Calculated properties

Calculations on RbYTe2 [R-3m] with LDA yield an elastic Debye temperature of 197.9 K.

With PBEsol, we obtain for Li3Sb [Fm-3m] a hole mass (harmonic mean over directions) of 0.277 m_e.

With PBEsol, we obtain for ScInGaN3 [P3m1] a static permittivity of 47.

With PBEsol, we obtain for Al3NP2 [P3m1] a lowest optical phonon at the zone centre (negative if imaginary) of 86.77 cm⁻¹.

With revPBE, we obtain for HfRuPdSi2 [I-4m2] a volume of 16 Å³ per atom.

Calculations on LaAuGe [P63mc] (-0.75% biaxial strain in the (0001) plane) with PBE yield an energy relative to the unstrained cell of 1.449 meV/atom and a mean in-plane stress, positive in tension of -1.194 GPa.

With PBEsol, we obtain for zinc-blende AlP [F-43m] (+2% uniaxial strain along [111]) a bulk modulus of 82 GPa. Experimentally, unstrained AlP (F-43m) has a bulk modulus of 95 GPa.

Calculations on C11b Ti2Pd (-1.5% biaxial strain in the (001) plane) with PBEsol yield a resistivity at 300 K of 16 μΩ cm.

Calculations on MoW2 [I4/mmm] with PBEsol (remark: without LO-TO splitting) yield a top optical phonon of 248 cm⁻¹.

Calculations on SrAl2Ga2 [P-3m1] with PBEsol yield a lowest optical phonon at the zone centre (negative if imaginary) of 95.72 cm⁻¹, a resistivity from phonons at 300 K (in the basal plane) of 23.19 μΩ cm, a resistivity from phonons at 300 K (along c) of 36.75 μΩ cm, an electron-phonon coupling constant λ of 0.565 and an electrons' mean free path at 300 K of 6.033 nm.

Calculations on SrSi2 [P-3m1] with WC yield an elastic constant C13 of 31.55 GPa, an elastic constant C33 of 70.22 GPa, an elastic constant C44 of 45.16 GPa, a Drude plasma energy (mean over directions) of 3.301 eV, a Drude plasma energy (in the basal plane) of 3.563 eV and a Drude plasma energy (along c) of 2.701 eV.

Calculations on wurtzite AlN (-2% biaxial strain in the (0001) plane) with PET-MAD-S 1.6+D3(BJ) (machine-learned potential) yield a volume of 10 Å³ per atom. When unstrained AlN (P63mc) is measured, the volume is 10.43 Å³/atom (diffraction).